{"compound": "monoclinic Sr4CoFeN4", "space_group": "P2_1/m", "method": "r2SCAN", "volume [Å3/atom]": 18.0}
{"compound": "monoclinic Sr2La2O5", "space_group": "P2_1/m", "method": "r2SCAN", "volume [Å3/atom]": 16.9}
{"compound": "monoclinic Ga2RuO5", "space_group": "P2/m", "method": "r2SCAN", "volume [Å3/atom]": 10.5}
{"compound": "tetragonal VFe2Ir", "space_group": "P4/mmm", "method": "r2SCAN", "volume [Å3/atom]": 12.8}
{"compound": "rhombohedral SnSe", "space_group": "R3m", "system": "NM calculation", "method": "r2SCAN+rVV10", "volume [Å3/atom]": 27.0, "experimental value": "SnSe (Fm-3m): volume 27.27 Å³/atom (diffraction)"}
{"compound": "FeRh11Bi36", "space_group": "P-3", "method": "r2SCAN+rVV10", "volume [Å3/atom]": 28.1}
{"compound": "orthorhombic Mg4NiMn3O8", "space_group": "C222", "method": "r2SCAN+U", "volume [Å3/atom]": 9.9}
{"compound": "Mn3ScO6", "space_group": "P1", "method": "r2SCAN", "volume [Å3/atom]": 10.5}
{"compound": "TiVCrSb3", "space_group": "P-6c2", "method": "r2SCAN", "volume [Å3/atom]": 21.7}
{"compound": "triclinic Sr2MgAlN3", "space_group": "P1", "method": "r2SCAN", "volume [Å3/atom]": 15.5}
{"compound": "orthorhombic Fr2Nd2MgCdPo6", "space_group": "Amm2", "method": "r2SCANh", "volume [Å3/atom]": 43.0}
{"compound": "orthorhombic BaTmFe2O5", "space_group": "Pmma", "method": "r2SCAN+U", "volume [Å3/atom]": 12.8}